{"compound": "LiMgAs", "space_group": "No. 216", "system": "temperature: 300", "method": "Boltzmann equation in PET-MAD (on a structure that the potential relaxed and DFT didn't)", "free path beyond which half of the heat is carried at 300 K by the Boltzmann equation in a learned potential [nm]": 80.2}
{"compound": "Sc2Pt3Si2", "space_group": "No. 55", "system": "wavelength: 633, thickness: 10", "method": "DFT-r2SCAN", "chroma C*": 5, "share of sunlight that a flat surface absorbs [%]": 51, "share of daylight that a film 10 nm thick passes [%]": 19, "width of the hyperbolic range of photon energy [eV]": 0.02}
{"compound": "Cu2MgSiS4", "space_group": "Pmn21", "method": "DFT-r2SCAN", "shear modulus [GPa]": 31, "Young's modulus [GPa]": 83}
{"compound": "Tl2CdSnSe4", "space_group": "No. 121", "method": "r²SCAN+rVV10", "volume [Å³/atom]": 27.9}
{"compound": "Ba2YNbO6 (barium yttrium niobate)", "space_group": "No. 87", "method": "DFT-HSE06", "calculated least direct gap [eV]": 4.61, "calculated band gap with spin-orbit coupling [eV]": 4.59, "measured": "Ba2YNbO6 (Fm-3m): band gap = 3.8 eV (powder, diffuse reflectance)"}
{"compound": "KGaSi", "space_group": "No. 194", "method": "r²SCAN+rVV10", "remark": "without LO-TO splitting", "top optical phonon [cm-1]": 383}
{"compound": "OsBi2", "space_group": "No. 58", "method": "DFT-HSE06", "calculated band gap [eV]": 0.45}
{"compound": "CaBeGe", "space_group": "No. 187", "method": "anisotropic Eliashberg theory in PBEsol", "superconducting temperature by anisotropic Eliashberg theory [K]": 1.0}